Task: estimate the SevenNet-0 (machine-learned potential) result for Nb<sub>2</sub>PbBaO<sub>6</sub> [#123].
Answer: polycrystalline shear modulus in the Voigt-Reuss-Hill approximation 64.91 GPa, Hill Young's modulus E<sub>H</sub> 171.8 GPa, elastic constant C<sub>11</sub> 245.9 GPa, elastic constant C<sub>12</sub> 141.4 GPa, elastic constant C<sub>13</sub> 98.27 GPa and elastic constant C<sub>33</sub> 288.5 GPa

Task: estimate the MACE-MPA-0 (machine-learned potential) result for SnWS<sub>4</sub> [#82].
Answer: ΔE<sub>f</sub> -0.34 eV atom⁻¹

Q: What does PBE give for MgHgSeTe [#25] (keeping the HgCdSeTe lattice)?
A: The ⟨d<sub>NN</sub>⟩ is 2.733 Å and the ⟨d<sub>NN</sub>⟩ (Mg site, 4-fold coordination) is 2.745 Å.

Task: estimate the TPSS result for NiPtFeMn [#47] (uniaxial strain ε = -3% along [100]).
Answer: magnetic moment 1.87 μB/atom

Q: What does PBEsol give for AlGaO<sub>3</sub> [#155] (biaxially strained by -2.4% in the (11-20) plane)?
A: The E(ε) − E(0) is 15.61 meV/atom and the mean in-plane stress (negative in compression) is -11.41 GPa.

Q: What does PET-OMat-S (machine-learned potential) give for Ti<sub>2</sub>SrPbO<sub>6</sub> [#99] (uniaxial strain ε = +1.5% along [110])?
A: The cell volume per atom is 12.7 Å³ per atom.

Q: What does PW91 give for rock-salt ZrAs (biaxially strained by +1% in the (001) plane)?
A: The theoretical band gap E<sub>g</sub> is 0.00 eV.
As measured, unstrained ZrAs (P63/mmc) has a band gap of 0 eV (metallic, no gap).

Task: estimate the PBEsol result for GaAlP<sub>2</sub> [#115] ((001) in-plane biaxial strain of -3%, no out-of-plane cell relaxation).
Answer: electron band mass 0.34 mₑ

Task: estimate the PBE result for Cd<sub>2</sub>SeTe [#160] ((0001) in-plane biaxial strain of +3%, no out-of-plane cell relaxation).
Answer: ⟨d<sub>NN</sub>⟩ 2.788 Å, minimum first-shell distance around Cd 2.712 Å and maximum first-shell Cd–neighbour separation r<sub>max</sub> 2.899 Å

Task: estimate the PBE result for epsilon-FeSi-type NiSi.
Answer: cell volume per atom 11.5 Å³ per atom
In experiments on NiSi (Pnma), the volume is 12.09 Å³/atom (diffraction).

Q: What does PBEsol give for CrFe3O6 [R3]?
A: The magnetic moment is 0.20 μB/atom.

Q: What does PBE give for R-Nb2O5 [C2/m] (+1.5% uniaxial strain along [010])?
A: The theoretical minimum direct band gap is 2.838 eV.
Experiment gives unstrained Nb2O5 (orthorhombic, Pbam) a band gap of 3.5 eV.

Q: What does PET-OMat-S (machine-learned potential) give for Sc<sub>2</sub>PBr<sub>2</sub>Cl [#47] (biaxially strained by -2% in the (010) plane)?
A: The cell volume per atom is 24.0 Å³ per atom.

Task: estimate the PBE result for CaBaF<sub>2</sub>Cl<sub>2</sub> [#166].
Answer: cell volume per atom 24.9 Å³ per atom

Task: estimate the MACE-MPA-0 (machine-learned potential) result for SnPbZn<sub>2</sub> [#6] (remark: doubtful).
Answer: cell volume per atom 23.1 Å³ per atom

Q: What does PBE+D3(BJ) give for MoVSe<sub>3</sub>S [#156]?
A: The a is 3.245 Å, the lattice parameter c is 12.38 Å, the ρ<sub>calc</sub> is 6.117 g cm⁻³, the ⟨d<sub>NN</sub>⟩ is 2.459 Å, the minimum first-shell distance around V is 2.466 Å and the maximum first-shell V–neighbour separation r<sub>max</sub> is 2.470 Å.

Task: estimate the r2SCAN result for GaInSTe [#69].
Answer: a 6.951 Å, lattice constant b 11.03 Å, lattice parameter c 11.60 Å, ρ<sub>calc</sub> 5.138 g cm⁻³ and ⟨d<sub>NN</sub>⟩ 2.791 Å

Q: What does LDA give for V<sub>5</sub>HfCN<sub>5</sub> [#156] (biaxially strained by -3.6% in the (0001) plane)?
A: The cell volume per atom is 8.5 Å³ per atom.

Task: estimate the MACE-MPA-0 (machine-learned potential) result for Ga<sub>2</sub>YSc<sub>3</sub>N<sub>6</sub> [#8].
Answer: cell volume per atom 13.9 Å³ per atom

Task: estimate the PBE+D3(BJ) result for WSSe [#187] (biaxially strained by +3% in the (0001) plane).
Answer: E(ε) − E(0) 25.36 meV/atom and mean in-plane stress (negative in compression) 7.153 GPa

Q: What does PBEsol give for Fe<sub>3</sub>Ru<sub>3</sub>La<sub>2</sub>Si<sub>4</sub> [#10]?
A: The bulk elastic modulus is 168 GPa.

Task: estimate the PBE result for TiZrMg<sub>2</sub>S<sub>6</sub> [#146] (-3% strain along the [11-20] axis, no transverse cell relaxation).
Answer: frequency of the lowest Γ-point optical mode (negative values denote imaginary frequencies) 91.74 cm-1

Q: What does PBEsol give for cubic TiSrO<sub>3</sub> [#221] ((001) in-plane biaxial strain of +1.5%, no out-of-plane cell relaxation)?
A: The electron band mass is 0.55 mₑ.
When TiSrO3 (Pm-3m) is measured, the electron mass is 1.5 mₑ (a cyclotron mass, at a low temperature, by quantum oscillations, on electron-doped single crystals).

Q: What does PBE+U give for Hg<sub>2</sub>MnO<sub>3</sub> [#59]?
A: The cell volume per atom is 15.6 Å³ per atom.

Q: What does r2SCAN give for Th2ZnN3 [Immm]?
A: The ρ<sub>calc</sub> is 10.60 g cm⁻³, the ⟨d<sub>NN</sub>⟩ is 2.224 Å, the a is 3.494 Å, the lattice constant b is 3.818 Å, the lattice parameter c is 13.42 Å and the ⟨d<sub>NN</sub>⟩ (Zn site, 4-fold coordination) is 2.144 Å.

Task: estimate the SevenNet-0 (machine-learned potential) result for InLaBaO<sub>4</sub> [#107].
Answer: frequency of the lowest Γ-point optical mode (negative values denote imaginary frequencies) -106.7 cm-1

Q: What does r2SCAN give for KSrHfBiO6 [F-43m]?
A: The theoretical band gap E<sub>g</sub> is 2.05 eV.

Q: What does rev-vdW-DF2 give for In<sub>2</sub>Ge<sub>2</sub>O<sub>5</sub> [#164]?
A: The reciprocal of the direction-averaged inverse hole effective mass is 1.238 mₑ.

Task: estimate the rSCAN result for Ga3AlP4 [P3m1] (+2% uniaxial strain along [0001]).
Answer: cell volume per atom 20.8 Å³ per atom

Q: What does HSE06 give for an atomically thin sheet of Sn<sub>2</sub>TiS<sub>3</sub>Se<sub>3</sub>?
A: The theoretical minimum direct band gap is 1.351 eV.

Task: estimate the WC result for Ca4ZnO5 [I4/mmm] (+1.6% uniaxial strain along [001], other dimensions held).
Answer: theoretical minimum direct band gap 2.467 eV

Task: estimate the PBEsol result for IrCo<sub>2</sub>RuSi<sub>8</sub> [#47] (at p = 12 GPa).
Answer: electronic DOS in a window of about ±0.4 eV centered on the Fermi energy 0.331 states/eV per atom